| formula | symmetry | system | method | result | observed |
|---|---|---|---|---|---|
| RbHgAs | #194 | (11-24) surface plane | r2SCAN+rVV10 | surface energy 0.41 J/m² | - |
| Ho₂MgGe₂ | #127 | (1 0 0) surface plane | DFT (r2SCAN) | work function 3.91 eV | - |
| ScRh₄In₃ | #139 | - | DFT-LDA | energy of formation -0.66 eV per atom | - |
| AgCdGaTe3 | Cm | (010) surface | r2SCAN+rVV10 | semilocal electron affinity 4.60 eV; semilocal ionisation energy 4.90 eV | - |
| rock salt ZrS | #225 | - | DFT (r2SCAN) | bulk modulus 141 GPa | - |
| Sc5As4Te | Immm | interstitial He | DFT (r2SCAN) | binding energy of one added He atom -2.30 eV; volume that one added He atom takes up 9.6 Å³; change of the cell's net moment with one He atom added 0.00 μB | - |
| NbW₇Se₁₆ | #187 | - | r2SCAN+rVV10 | shear modulus 37 GPa; Young's modulus 90 GPa | - |
| FeB2 | Pnma | - | DFT (PBEsol) | density 6.10 g/cm³; energy above competing phases -68 meV/atom | - |
| YGa2 | P6/mmm | - | DFT (PBEsol) | volume 20.2 Å³ per atom | volume 21.10 Å³/atom (diffraction) |
| BaAu₂O₄ | #88 | - | r2SCAN+U | bulk modulus 104 GPa | - |
| Cd₄Te₂SeS | #82 | - | r2SCAN+rVV10 | density 5.57 g/cm³; energy above competing phases 14 meV/atom; cohesive energy 2.64 eV/atom | - |
| Cu3NbSe4 | I-42m | - | hybrid DFT (HSE06) | calculated band gap 0.90 eV | Cu3NbSe4 (P-43m): band gap 2.17 eV (powder, diffuse reflectance edge) |